How well do first-principles methods describe C17H23NO4 (P1)?

Volume: calculated: r2SCAN+rVV10 7.93 Å³/atom | measured: 8.61 Å³/atom (293 K, diffraction)